| crystal | space group | method | volume [Å³ per atom] | measured |
|---|---|---|---|---|
| LaYTe3 | No. 63 | BEEF-vdW | 35 | - |
| BaV3S6 | No. 2 | DFT-r2SCAN | 23 | - |
| BaPbTe2 | No. 166 | r2SCAN+rVV10 | 39 | - |
| lithium metaborate (LiBO2) | No. 4 | DFT-HSE06 | 10 | LiBO2 (P21/c): volume 9.26 Å³/atom (diffraction) |
| Ruddlesden–Popper Cs2PbBr4 | - | r2SCAN+rVV10 | 44 | - |
| AcTh2P2 | I41/amd | DFT-r2SCAN | 30 | - |
| K3GdF6 | No. 14 | r2SCAN+rVV10 | 18 | - |
| PtHg4Cl2 | No. 140 | r2SCAN+D3 | 22 | - |
| U9B2N9 | No. 65 | DFT-r2SCAN | 14 | - |
| RbCa2IO6 | No. 162 | DFT-PBE | 21 | - |
| KOsO3 | No. 221 | DFT-r2SCAN | 12 | - |
| manganese(II) oxide (MnO) | No. 119 | r2SCANh | 13 | MnO (Fm-3m): volume 10.97 Å³/atom (diffraction) |
| MnCoRhAs | No. 216 | DFT-r2SCAN | 13 | - |
| Ti3Ru2PdSb3 | No. 44 | DFT-r2SCAN | 19 | - |
| KInSe2 | No. 166 | r2SCAN+rVV10 | 27 | KInSe2 (C2/c): volume 31.17 Å³/atom (diffraction) |
| NbMoO2F4 | No. 12 | r2SCAN+U | 16 | - |